DFT results

With GW (G₀W₀@PBE), we obtain for tetragonal ordered In0.2Ga0.8P in I-4 a theoretical minimum direct band gap of 2.345 eV.

With GLLB-SC, we obtain for an atomically thin sheet of AlN (uniaxial ε = +1.6% along the shortest lattice translation) a theoretical minimum direct band gap of 6.387 eV.

Calculations on monoclinic GeSi11 in Cm (biaxially strained by +3.6% in the (001) plane) with DFT-r2SCAN yield a theoretical minimum direct band gap of 0.792 eV.

Calculations on TiO2 in Pnma (+2.25% shear strain between [100] and [010]) with DFT-r2SCAN yield a theoretical minimum direct band gap of 3.760 eV. In experiments on unstrained TiO2 (anatase, I41/amd), the smallest direct gap is 3.98 eV (experiment quoted from earlier work).

With rVV10, we obtain for SnGeBi2Te5 in R3m (remark: doubtful: the gap is so narrow that the bands may be crossed or inverted) a theoretical minimum direct band gap of 0.141 eV.

With HSE06@PBE, we obtain for orthorhombic Al4O5 in Cmcm (2.5 GPa) a theoretical minimum direct band gap of 1.746 eV.

With HSE06@PBE, we obtain for monoclinic ordered ZnGa0.5Al1.5O4 in Cm a theoretical minimum direct band gap of 4.064 eV.

With PBE+D3(BJ), we obtain for trigonal ordered MoS1.5Se0.5 in P3m1 (uniaxially strained by +3.6% along [1-100], zero transverse strain) a theoretical minimum direct band gap of 1.119 eV.

Calculations on rock-salt CaO in Fm-3m with GW (G₀W₀@PBE) yield a theoretical minimum direct band gap of 6.349 eV. In the lab, it shows a smallest direct gap of 6.88 eV (NaCl type, single crystal, 2 K, direct gap at X point).

With DFT-PBEsol, we obtain for cubic ordered Sc0.75In0.25N in Pm-3m a theoretical minimum direct band gap of 0.653 eV.

With HSEsol, we obtain for an atomically thin sheet of Bi2ScIn3Sb2Te12 (ε_biax = +1.5% in plane) a theoretical minimum direct band gap of 0.468 eV.

With DFT (LDA), we obtain for β-tridymite SiO2 in P63/mmc (uniaxially strained by -3% along [1-100], zero transverse strain) a theoretical minimum direct band gap of 6.796 eV. Measurements on unstrained SiO2 (P42/mnm) find an optical gap of 8.75 eV (single crystal, 290 K, optical absorption threshold).